First-principles data

Crystal	Space group	Theory	Remark	Result	expt.
Fe₄Co₅Ga	#194	DFT (r2SCAN)	-	D_calc 8.30 g cm⁻³; energy relative to competing phases 88 meV atom⁻¹; cohesive energy (E_coh) 4.66 eV atom⁻¹; density of states at the Fermi energy 0.14 per eV per atom	-
MgFe(SO₄)₂	#12	r2SCAN+U	-	cell volume per atom 11.3 A^3/atom	-
LaNiGa	Pnma	DFT (r2SCAN)	-	cell volume per atom 19.6 A^3/atom	LaNiGa (P21/c): volume 20.64 Å³/atom (diffraction)
SnTcO₄	#109	DFT (r2SCAN)	-	highest magnetic moment on any atom 1.67 μB; saturation magnetisation μ_0M_s 0.00 T; magnetic energy difference ΔE = E_other − E_FM (lowest-energy other order) -116 meV per magnetic atom	-
KSrTiNbO₆	#99	DFT (r2SCAN)	-	total magnetic moment per atom 0.00 μB/atom	-
Na₆O(SO₃)(SO₄)	#160	hybrid DFT (HSE06)	-	calculated E_g^dir 5.06 eV	-
Gd3Pd6Si4	Cmmm	DFT (r2SCAN)	the magnetic order is undecided	total magnetic moment per atom 0.00 μB/atom	-
KRu₄O₈	#87	DFT-PBE	-	D_calc 6.06 g cm⁻³; energy relative to competing phases 0 meV atom⁻¹; cohesive energy (E_coh) 5.14 eV atom⁻¹; density of states at the Fermi energy 0.30 per eV per atom	-
Ba8Co8O23	Cm	r2SCAN+U	the magnetic order is undecided	total magnetic moment per atom 0.00 μB/atom	-
Ce2ZrO6	P21/m	DFT (r2SCAN)	-	G-modulus 71 GPa; Young's modulus 187 GPa	-
Sc2ZrFe6	I41/amd	DFT (r2SCAN)	-	heat of formation -0.20 eV atom⁻¹	-
sodium tetrathiotantalate	#218	r2SCAN+rVV10	-	cell volume per atom 25.6 A^3/atom	-